r²SCAN+rVV10 predicts that CdGe2Br6 [C2/m] has a volume per atom of 29.1 A^3/atom. PET-OMat-S (machine-learned potential) gives ScGe2SbS5 [Cm] a lowest zone-centre optic mode frequency (negative when imaginary) of -91.49 1/cm. r2SCAN gives CsLiGeF6 [P312] an a-axis lattice constant of 5.155 Å, a c of 6.528 Å, a crystallographic density Dx of 3.608 g/cc and a mean nearest-neighbor separation of 1.961 Å. HSE06+D3(BJ) predicts that ZrSn2S5Se [P3m1] (-0.8% equibiaxial strain in (0001)) has a volume per atom of 21.8 A^3/atom. PET-OMat-S (machine-learned potential) predicts that Mo2IrNiCu2Al2 [P-4m2] (remark: doubtful: it relaxed to a cell whose proportions differ from the given one's by over 8%) has a formation energy of -0.11 eV/atom. LDA gives PdCuIn4 [P4/mmm] (remark: doubtful) a DOS near EF (about ±0.2 eV) of 0.339 states/eV per atom. SevenNet-0 (machine-learned potential) predicts that Au2GeS3 [Cc] (remark: doubtful: it relaxed to a cell whose proportions differ from the given one's by over 8%) has a volume per atom of 25.1 A^3/atom. r²SCAN+D3(BJ) predicts that Mg6TeS5 [Cm] has an a-axis lattice constant of 7.311 Å, a b of 12.59 Å, a c of 7.022 Å, a crystallographic density Dx of 2.395 g/cc, a mean nearest-neighbor separation of 2.450 Å and a cell angle beta (conventional cell) of 111.4 °. TASK gives Ni2SiO4 [Fd-3m] (+0.8% biaxial strain in the (110) plane) a highest spin moment of any atom of 1.685 Bohr magnetons. Experimentally, unstrained Ni2SiO4 (Pnma) has an ordered moment of 2.03 μB (for Ni, 2 K, neutron powder diffraction). r2SCAN gives Ba2MgO3 [P-3m1] a harmonic average of the effective mass of holes over crystal directions of 1.050 m_0. HSE12s predicts that Ti2Ag [I4/mmm] has a lowest zone-centre optic mode frequency (negative when imaginary) of 128.8 1/cm. r2SCAN gives Cd5HgS6 [P3m1] a crystallographic density Dx of 5.180 g/cc, a mean nearest-neighbor separation of 2.547 Å, an a-axis lattice constant of 4.170 Å, a c of 20.33 Å and an average of the 4 shortest interatomic distances from the S site of 2.550 Å. HSE06 predicts that CaZnOS [P6_3mc] has a formation energy of -1.98 eV/atom. mBEEF predicts that KLiTe [P4/nmm] has a calculated Eg of 3.48 eV. r2SCAN predicts that LaSc2Si3 [P4/mmm] (in the LaSc2Al3 lattice) has a bulk resistivity × MFP, c direction of 21.92 10⁻¹⁶ Ω m². PBEsol predicts that Ta2Pd [P4/nmm] (applied [001]–[100] shear of +2.25%) has a DOS near EF (about ±0.2 eV) of 0.808 states/eV per atom, an energy difference ΔE with respect to the unstrained lattice of 2.635 meV atom⁻¹ and a τ_shear of 2.185 GPa. PBEsol predicts that Ru6Zn2Si3Ge [I4mm] has a calculated Eg of 0.00 eV. r2SCAN predicts that Ge5SSe2Te2 [R3m] (-1% equibiaxial strain in (0001)) has a volume per atom of 24.7 A^3/atom. HSEsol gives Ba6HfO8 [Fm-3m] a calculated Eg of 3.76 eV. r2SCAN predicts that InAlB2P4 [Pmm2] (2.5 GPa) (remark: without LO-TO splitting) has an ω_max(Γ) of 670 1/cm. PBEsol predicts that PbBe2ZnSe4 [Pm] has a calculated Eg of 0.18 eV. r2SCAN gives Sc2ZnIn [P4/mmm] an a-axis lattice constant of 3.414 Å, a c of 6.979 Å, a crystallographic density Dx of 5.515 g/cc, a mean nearest-neighbor separation of 2.937 Å, a smallest first-neighbour distance of zinc of 2.894 Å and a longest Zn–neighbour distance in the first coordination sphere of 2.894 Å. r2SCAN gives Ru3As2 [P-3m1] a lowest zone-centre optic mode frequency (negative when imaginary) of 125.7 1/cm. PBEsol predicts that BaPdCuGa [R3m] (-1.5% equibiaxial strain in (0001)) has a lowest zone-centre optic mode frequency (negative when imaginary) of 50.88 1/cm.